Task: estimate the GGA-PBEsol result for ordered InP0.8As0.2 (#82).
Answer: cell length a 9.357 Å, c 5.919 Å, mass density 4.953 g/cc and mean nearest-neighbour (NN) spacing 2.554 Å

Q: What does PBE+D3(BJ) give for ordered GeS1.5Se0.5 (#156) (remark: doubtful: the cell is unstable against strain in DFT)?
A: The second-order elastic constant C44 is 10.45 GPa and the Voigt-Reuss-Hill Poisson ratio ν_VRH is 0.401.

Task: estimate the rVV10 result for WGeSi (#107).
Answer: density of states within about 0.2 eV of the Fermi energy 0.212 states/eV per atom and average Fermi velocity 4.578 10⁵ m/s

Q: What does PW91 give for PbSnO3 (#38)?
A: The calculated band gap is 0.90 eV.
Measurements on PbSnO3 (Fd-3m) find a band gap of 2.8 eV (powder, UV-vis diffuse reflectance).

Q: What does GGA-PBE give for AlGa3O6 (Cm) (+2% uniaxial strain along [001])?
A: The first-shell Ga bond distance (max.) is 2.109 Å and the strain averaged over the two transverse directions is -0.627 %.

Task: estimate the LDA result for AuIn2 (#225) ((001) biaxial strain, ε = +1%).
Answer: calculated band gap 0.00 eV
When unstrained AuIn2 (Fm-3m) is measured, the band gap is 0 eV (a metal, no gap).

Task: estimate the PET-OMAD-S (machine-learned potential) result for BaH2 (Fm-3m).
Answer: V/N 20.2 A^3/atom
In the lab, BaH2 (Pnma) shows a volume of 18.54 Å³/atom (diffraction).

Q: What does AM05 give for CoPt2Cu (R3m) (remark: doubtful: it includes the strain energy of another functional's geometry)?
A: The heat of formation is 0.02 eV per atom.

Q: What does MACE-MPA-0 (machine-learned potential) give for ordered AlP0.25As0.75 (#7)?
A: The heat of formation is -0.52 eV per atom.

Q: What does MACE-MPA-0 (machine-learned potential) give for WC-type TaN ([1-100] axis strained uniaxially by +1.6%)?
A: The strain energy per atom is 4.554 meV per atom and the uniaxial stress (tension positive) is 8.517 GPa.

Q: What does MACE-MPA-0+D3(BJ) (machine-learned potential) give for ordered Hf1.5Zr1.5SiO8 (#5) (remark: without LO-TO splitting)?
A: The highest optical phonon frequency at Γ is 838 cm^-1.

Q: What does GGA-PBEsol give for LaFeO3 (#167) (external pressure of 4 GPa)?
A: The change in cell volume is -2.211 %.

Task: estimate the GGA-PBE result for hexagonal WC (P-6m2) (+0.5% biaxial strain in the (0001) plane).
Answer: lattice strain perpendicular to the (0001) planes -0.177 %

Q: What does r²SCAN give for ZnSiO3 ilmenite?
A: The low-frequency dielectric constant is 12.5.

Q: What does LDA give for ordered ZnS0.5Se0.5 (#186) (remark: doubtful: it includes the strain energy of another functional's geometry)?
A: The total energy with respect to the P3m1 configuration with 38% unlike-atom pairs is 0.272 meV per atom.

Q: What does GGA-PBE give for a two-dimensional crystal of HfSTe (biaxial in-plane strain ε = -1.2%)?
A: The density of states within about 0.2 eV of the Fermi energy is 0.279 states/eV per atom, the strain energy per atom is 3.329 meV per atom and the mean in-plane stress (σxx + σyy)/2 (negative in compression) is -0.918 N/m.

Q: What does GGA-PBEsol give for LaBi (#225) (lattice parameters set to LaSb values)?
A: The second-order elastic constant C44 is 15.21 GPa.

Q: What does GGA-PBEsol give for AgIn (P4/mmm) (started as Cmmm)?
A: The heat of formation is 0.00 eV per atom.

Q: What does rev-vdW-DF2 give for W3MoSe8 (Pmm2) (+3% biaxial strain in the (010) plane)?
A: The hole effective mass (harmonic mean over directions) is 0.789 m_e, the strain energy per atom is 23.61 meV per atom and the average in-plane stress (tensile positive) is 5.944 GPa.

Q: What does r²SCAN give for KLaHf2O6 (#123) (remark: doubtful)?
A: The hole effective mass (harmonic mean over directions) is 1.542 m_e.

Task: estimate the PET-OMat-S (machine-learned potential) result for Sc2Ru3Co3C2 (#115).
Answer: lowest zone-centre optic mode frequency (negative when imaginary) 107.5 cm^-1

Q: What does GGA-PBEsol give for InCuO (#95) (remark: without LO-TO splitting)?
A: The highest optical phonon frequency at Γ is 590 cm^-1.

Task: estimate the GGA-PBEsol result for PdNi7 (#12).
Answer: mean distance between the palladium site and the 12 closest atoms 2.509 Å

Q: What does GGA-PBEsol give for Ru2Ge (P63/mmc) (at 4.5 GPa)?
A: The density of states within about 0.2 eV of the Fermi energy is 1.353 states/eV per atom, the spin polarization around the Fermi energy is -31.27 % and the largest atomic spin magnetic moment is 0.569 μ_B.

Task: estimate the vdW-DF-cx result for ordered GaTe0.25Se0.75 (#156) ([11-20] axis strained uniaxially by +2.4%).
Answer: V/N 27.0 A^3/atom

Task: estimate the r²SCAN result for Y2MnFeO6 (#225).
Answer: calculated band gap 0.00 eV

Q: What does GGA-PBEsol give for ordered Ge0.25Si0.75O2 (#149)?
A: The heat of formation is -2.57 eV per atom.

Task: estimate the GGA-PBEsol result for Pb2HfTiO6 (Fm-3m) (+2.4% uniaxial strain along [110]).
Answer: calculated direct band gap 2.271 eV

Q: What does LDA give for AgLi5AlSn (R3m)?
A: The density of states within about 0.2 eV of the Fermi energy is 0.322 states/eV per atom.

Q: What does r²SCAN give for a two-dimensional crystal of ordered GeSe0.5Te0.5 (biaxial in-plane strain ε = +1%)?
A: The hole effective mass (harmonic mean over directions) is 0.180 m_e.

Task: estimate the r²SCAN result for ZrOs2 (#194) (external pressure of 1.5 GPa).
Answer: cell length a 5.191 Å, c 8.566 Å, mass density 15.67 g/cc, mean nearest-neighbour (NN) spacing 2.704 Å, shortest center-to-vertex distance in the Os coordination polyhedron 2.504 Å and first-shell Os bond distance (max.) 3.077 Å
As measured, ZrOs2 (C14, P63/mmc) at ambient pressure has a = 5.219, c = 8.538 Å.

Q: What does PW91 give for GaB2As3 (#44) ((001) biaxial strain, ε = +0.5%)?
A: The effective mass of electrons is 0.28 m_e.